formula & symmetry & method & volume [Å³ per atom] & experiment \\
\hline
CrFe2Rh2 & C2/c & r²SCAN & 13.2 & - \\
Tl$_{2}$VCl$_{5}$F & I4mm & r²SCAN+U+rVV10 & 24.3 & - \\
Sr$_{4}$Pd$_{5}$ZnP$_{6}$ (strontium palladium zinc phosphide) & Immm & r²SCAN & 19.2 & - \\
intermetallic Ti$_{3}$Nb$_{4}$Mo$_{2}$ & C2/m & r²SCAN & 17.0 & - \\
SrY$_{2}$Se$_{3}$ (strontium yttrium selenide) & Immm & r²SCAN+rVV10 & 25.4 & - \\
C$_{32}$H$_{32}$ClN$_{4}$O$_{4}$Ru$_{2}$ & I$\bar{4}$ & r²SCAN+rVV10 & 9.6 & - \\
intermetallic YPtAu$_{2}$ & I$\bar{4}$m2 & r²SCAN & 18.7 & - \\
In3GaBi2 & Pmc21 & r²SCAN+rVV10 & 27.6 & - \\
CaCu4Ga & Cmmm & r²SCAN & 15.3 & - \\
CsTlHfF$_{6}$ (cesium thallium hafnium fluoride) & P312 & r²SCAN & 23.6 & - \\
YScS$_{3}$ (yttrium scandium sulfide) & Pnma & r²SCAN & 20.6 & - \\
BaCu4TiO(PO4)4 & P4212 & r²SCAN+U & 12.2 & volume 12.16 Å³/atom (294 K, diffraction) \\
ZrBr3 & P63/mcm & r²SCAN+rVV10 & 30.6 & - \\
FeScTeO$_{6}$ & P4$_{2}$nm & r²SCAN+U & 11.3 & - \\
intermetallic RhIr & P4/mmm & r²SCAN & 13.9 & - \\
CuMoSbO$_{6}$ & P4$_{2}$nm & r²SCAN+U & 11.0 & - \\
CsYScI6 & C2 & r²SCAN+rVV10 & 47.7 & - \\
Ir$_{3}$PtB$_{3}$ (iridium platinum boride) & R$\bar{3}$ & r²SCAN & 12.4 & - \\
SrZr5N7 & Cmcm & r²SCAN & 13.2 & - \\
Rb2Cd3ScF12 & R-3m & r²SCAN & 18.8 & - \\
C$_{14}$H$_{13}$N$_{3}$O$_{4}$S$_{2}$ & P$\bar{1}$ & r²SCAN+rVV10 & 9.7 & - \\
intermetallic WFePd$_{4}$ & P4/mmm & r²SCAN & 14.6 & - \\
Sc$_{7}$Sb$_{2}$Te$_{2}$ & Imm2 & r²SCAN & 23.9 & - \\
intermetallic Ca$_{2}$La$_{2}$Co & P4/mmm & r²SCAN & 34.3 & - \\
intermetallic Ag$_{2}$Au$_{3}$Al & Cmmm & r²SCAN & 17.0 & - \\
Cs$_{2}$RbSb$_{2}$Cl$_{9}$ & P$\bar{3}$m1 & r²SCAN+rVV10 & 31.7 & - \\
K$_{3}$Ba$_{2}$UO$_{6}$ (potassium barium uranium oxide) & C2/m & r²SCAN+U & 19.3 & - \\
intermetallic Cu$_{2}$Au$_{8}$Sn & C2/m & r²SCAN & 17.0 & - \\
Ta$_{4}$GaAlB$_{2}$ (tantalum gallium aluminum boride) & P$\bar{6}$m2 & r²SCAN & 14.9 & - \\
TbNiC$_{2}$ (terbium nickel carbide) & Amm2 & r²SCAN & 12.2 & - \\
Cs$_{4}$Ca$_{3}$InCl$_{12}$ (cesium calcium indium chloride) & Im$\bar{3}$m & r²SCAN+rVV10 & 31.2 & - \\
intermetallic CrNi$_{2}$Pt$_{9}$ & P4/mmm & r²SCAN & 14.5 & - \\